Computed values

With GGA-PBEsol, we obtain for rock-salt BaS (Fm-3m) an atomic volume of 31.7 Å3/atom. Experimentally, it has a volume of 32.58 Å³/atom (diffraction). Calculations on BaSrZr2O6 (Amm2) with HSE yield a theoretical band gap of 4.71 eV. Calculations on a neutral hafnium antisite on the zirconium site (Hf_{Zr}) in a sheet of Hf2ZrSeS5 (relative to the pure elements, supercell of 36 atoms) with GGA-PBE (remark: doubtful: it includes the strain energy of another functional's geometry) yield a formation energy of -0.21 eV. With r²SCAN+rVV10, we obtain for BiSb3SeTe5 (Cm, #8) (remark: doubtful: it includes the strain energy of another functional's geometry) a ΔE_f of -0.17 eV atom⁻¹. With SevenNet-0 (machine-learned potential), we obtain for SrMgHf2O6 (I-42m, #121) (remark: doubtful: the cell and its end members may not have kept one structure) an energy relative to the composition-weighted average of SrHfO3 and MgHfO3 in their I4/mcm forms of -31.70 meV/atom. Calculations on arsenic substituting for carbon (As_{C}) (next to 4 Si) in SnSi7C8 (F-43m, #216) (3.12% As doping) with GFN1-xTB (tight binding) yield a theoretical widest DOS gap near the Fermi level E_F of 1.696 eV and a theoretical electronic gap between occupied and empty levels of 0.000 eV. Calculations on AlIn5P2As3Sb (P1, #1) with r²SCAN yield a unit-cell parameter a of 6.996 Å, a unit-cell parameter b of 7.375 Å and a c-axis lattice parameter of 7.376 Å. With r²SCAN, we obtain for the (100) surface of AgCuIn2S4 (I-4, #82) (slab thickness = 5.6 Å) a theoretical band gap of 1.06 eV. Calculations on a free-standing 2D crystal of 2H-PbI2 (P-3m1, #164) (1L) with PBE+D3(BJ) yield a theoretical band gap of 2.57 eV. When bulk PbI2 (hexagonal, P-3m1) is measured, the band gap is 2.32 eV (298 K). Calculations on chlorine substituting for sulfur (Cl_{S}) in pyrite-type PdS2 (substituted fraction x = 1/16) with RPBE (remark: doubtful: it includes the strain energy of another functional's geometry) yield a substitutional energy of 0.51 eV. With PW91, we obtain for HfTi2Nb3N6 (C2/m) a DOS near E_F (about ±0.4 eV) of 0.425 states/eV per atom. With r²SCAN, we obtain for the (11-20) surface of KNaGe7 (P3m1, #156) (slab thickness = 6.3 Å) (remark: doubtful) a DOS near E_F (about ±0.2 eV) of 0.124 states/eV per atom. With RPBE, we obtain for Ga6N2As3Sb (Cm) a DOS near E_F (about ±0.4 eV) of 0.122 states/eV per atom. Calculations on the (10-10) surface of AuCdSn2 (P-3m1, #164) (slab thickness = 15.6 Å) with GGA-PBEsol yield a surface energy of 0.60 J m⁻². Calculations on the (100) surface of HfIrSi2 (Pmn21) (8.1 Å film) with GGA-PBE yield a DOS near E_F (about ±0.2 eV) of 0.443 states/eV per atom. Calculations on the (001) surface of face-centered tetragonal In (slab thickness = 13.7 Å) with PW91 yield a theoretical band gap of 0.00 eV. In experiments on bulk In (I4/mmm), the band gap is 0 eV (a metal, no gap).